- GeSi5 (Imm2), +3% uniaxial strain along [001]: Tersoff (force field) (remark: without LO-TO splitting) highest optical phonon frequency at Γ 524 cm^-1
- CeLaCo$_2$Si$_2$ (P4mm, #99): PET-OMat-S (machine-learned potential) (remark: without LO-TO splitting) highest optical phonon frequency at Γ 359 cm^-1
- Be$_3$CdS$_2$Se$_2$ (R3m, #160): PET-OMat-S (machine-learned potential) (remark: without LO-TO splitting) highest optical phonon frequency at Γ 602 cm^-1
- MgY$_2$GeO$_6$ (P4/mmm, #123): MACE-MPA-0 (machine-learned potential) (remark: without LO-TO splitting) highest optical phonon frequency at Γ 805 cm^-1
- ZnSe (zinc selenide) (P4/nmm, #129), under biaxial strain of +3% in the (001) plane: PET-MAD-S 1.6+D3(BJ) (machine-learned potential) (remark: without LO-TO splitting) highest optical phonon frequency at Γ 234 cm^-1; vs experiment: unstrained ZnSe (zinc blende, F-43m): highest zone-centre phonon 205 cm⁻¹ (powder, 300 K, Raman scattering)
- SnSiO4 (Cmmm), +1.6% biaxial strain in the (001) plane: DFT (PBE) (remark: without LO-TO splitting) highest optical phonon frequency at Γ 776 cm^-1
- In$_3$PSb$_2$ (P3m1, #156): DFT (PBE) (remark: without LO-TO splitting) highest optical phonon frequency at Γ 281 cm^-1
- ordered PbZr$_{0.5}$Ti$_{0.5}$O$_3$ (Fm$\bar{3}$m, #225): MACE-MPA-0 (machine-learned potential) (remark: without LO-TO splitting) highest optical phonon frequency at Γ 780 cm^-1
- NbN (niobium nitride) (I4$_1$md, #109): SevenNet-0 (machine-learned potential) (remark: without LO-TO splitting) highest optical phonon frequency at Γ 546 cm^-1
- ordered GaP$_{0.25}$As$_{0.5}$Sb$_{0.25}$ (P3m1, #156): PET-MAD-S 1.6 (machine-learned potential) (remark: without LO-TO splitting) highest optical phonon frequency at Γ 351 cm^-1
- columbite titanium dioxide: Buckingham (force field) (remark: without LO-TO splitting) highest optical phonon frequency at Γ 844 cm^-1; vs experiment: TiO2 (P42/mnm): highest zone-centre phonon 828 cm⁻¹ (300 K, polarised Raman)
- trigonal GST, ε$_{biax}$ = -2.4% in the (0001) plane, all other strains zero: DFT (LDA) (remark: without LO-TO splitting) highest optical phonon frequency at Γ 181 cm^-1; vs experiment: unstrained Ge2Sb2Te5 (alloy, P-3m1): highest zone-centre phonon 173.4 cm⁻¹ (Raman scattering at 633 nm)
- RhPt$_2$ (P$\bar{3}$m1, #164), under biaxial strain of +2.25% in the (0001) plane: CHGNet 0.3.0 (machine-learned potential) (remark: without LO-TO splitting) highest optical phonon frequency at Γ 172 cm^-1
- antifluorite rubidium sulfide: PBE+D3(BJ) (remark: without LO-TO splitting) highest optical phonon frequency at Γ 148 cm^-1
- KHgSb (P6$_3$/mmc, #194): DFT (r2SCAN) (remark: without LO-TO splitting) highest optical phonon frequency at Γ 127 cm^-1
- CrMnO$_4$ (Cmmm, #65): MACE-MPA-0 (machine-learned potential) (remark: without LO-TO splitting) highest optical phonon frequency at Γ 638 cm^-1
- AgInCr$_2$O$_8$ (I$\bar{4}$, #82): MACE-MPA-0 (machine-learned potential) (remark: without LO-TO splitting) highest optical phonon frequency at Γ 793 cm^-1
- Ga$_4$AlNAs$_4$ (I$\bar{4}$m2, #119): SevenNet-l3i5 (machine-learned potential) (remark: without LO-TO splitting) highest optical phonon frequency at Γ 377 cm^-1
- FeBr$_2$ (iron(II) bromide), 2D sheet: DFT (PBEsol) (remark: without LO-TO splitting) highest optical phonon frequency at Γ 238 cm^-1
- RhCuAl2 (P4/mmm): DFT (PBE) (remark: without LO-TO splitting) highest optical phonon frequency at Γ 361 cm^-1
- Li2VS2 (P-4m2): PET-OMat-S (machine-learned potential) (remark: without LO-TO splitting) highest optical phonon frequency at Γ 410 cm^-1
- V$_3$As$_2$Se$_3$ (P$\bar{6}$2m, #189): PET-OMat-S (machine-learned potential) (remark: not the ground state; without LO-TO splitting) highest optical phonon frequency at Γ 298 cm^-1
- hexagonal diamond silicon (P6$_3$/mmc, #194): PW91 (remark: without LO-TO splitting) highest optical phonon frequency at Γ 498 cm^-1; vs experiment: highest zone-centre phonon 516 cm⁻¹ (4-layer polytype, powder, Raman at room temperature)
- ordered Sn$_{0.5}$Ge$_{0.5}$O (P4/nmm, #129): r2SCAN+rVV10 (remark: without LO-TO splitting) highest optical phonon frequency at Γ 556 cm^-1